Calculated properties

compound, symmetry, experiment, theory, E_form [eV/atom]
gillespite (FeBaSi₄O₁₀), -, -, r²SCAN, -2.88
Cu₃Bi₆S₁₀I, "Pnma, No. 62", -, PBE0, -0.36
iridarsenite (IrAs₂), -, -, vdW-DF3-opt2, -0.45
AlB2-type YB₂, -, -, HSE06, -0.61
CsDyZnTe3, Cmcm, -, PBE, -1.11
cubic Mo₄GaS₈, -, -, MS2, -0.83
CaCu5-type Ni₅La, -, "formation enthalpy = -159 kJ/mol (298 K, aluminium solution calorimetry)", AM05, -0.26
AgAsSe₂, "R-3m, No. 166", "AgAsSe2 (phase not stated): formation enthalpy = -54.4 kJ/mol (298 K, EMF)", PBE+D3, -0.09
spinel Cr₂CdO₄, -, -, LAK, -2.25
ScF₃, "Pm-3m, No. 221", formation enthalpy = -389.4 kcal/mol (298 K), r2SCAN+D3, -4.26
NiLu, "Pnma, No. 62", "formation enthalpy = -95 kJ/mol (give or take 0.023, by high-temperature direct synthesis calorimetry)", "PET-OMat (a learned potential that was trained on PBE), at its own relaxed structure and not DFT's", -0.52
delafossite CrPdO₂, -, -, LAK, -1.81
Tl2Hg3Te4, C2/c, -, r2SCAN+D3, -0.25
Ca(OH)2, P-3m1, "formation enthalpy = -986.09 kJ/mol (portlandite, 298 K)", r2SCANh, -2.03
Mn₃B₄, "Immm, No. 71", "formation enthalpy = -236.4 kJ/mol (orthorhombic, 298 K)", LDA, -0.40
gamma-InSe, "R3m, No. 160", formation enthalpy = -118 kJ/mol (at 298 K), "MACE-MPA-0 (a learned potential that was trained on PBE), at its own relaxed structure and not DFT's", -0.54
CeRhIn5, P4/mmm, -, revTPSS, -0.47
FeAl, Pm-3m, "formation enthalpy = -51.1 kJ/mol, or -0.265 eV/atom (298 K)", revTPSS, -0.29
CsCl-type TlBr, -, "formation enthalpy = -173 kJ/mol, or -0.897 eV/atom (298 K)", "PET-OMATPES (a learned potential that was trained on r2SCAN), at its own relaxed structure and not DFT's", -0.98
Heusler Pd2HfAl, Fm-3m, -, vdW-DF-cx, -0.83
haydeeite (Cu₃MgO₆H₆Cl₂), -, -, r2SCAN+rVV10, -1.23
ZnHoCsTe₃, "Cmcm, No. 63", -, r2SCAN+D3, -1.30
Os₂Si₃, "Pbcn, No. 60", formation enthalpy = -49.5 kcal/mol (298 K), "PET-MAD (a learned potential that was trained on r2SCAN), at its own relaxed structure and not DFT's", -0.42
orthorhombic FeLuO₃, "Pnma, No. 62", -, vdW-DF-cx, -2.52
Mn2SiO4, Pnma, formation enthalpy = -1730.5 kJ/mol (298 K), PBEsol, -1.92
CsLaP4O12, P21, -, HSEsol, -2.67
AgZr₂, "I4/mmm, No. 139", -, r2SCAN-L, -0.08
CrBaO₄, "Pnma, No. 62", formation enthalpy = -342.2 kcal/mol (298 K), PBE0, -2.26
fluorite-type CoSi₂, "Fm-3m, No. 225", formation enthalpy = -24.6 kcal/mol (298 K), r²SCAN, -0.40
hexagonal Pr₂O₃, -, "formation enthalpy = -1810 kJ/mol (powder, 298 K, solution calorimetry)", "PET-OMat (a learned potential that was trained on PBE), at its own relaxed structure and not DFT's", -3.29
β-BeI₂, -, BeI2 (phase not stated): formation enthalpy = -192.5 kJ/mol (298.15 K), LDA, -0.55
D022 Pt₃V, -, formation enthalpy = -110 kJ/mol (direct synthesis calorimetry at 1473 K), r²SCAN, -0.52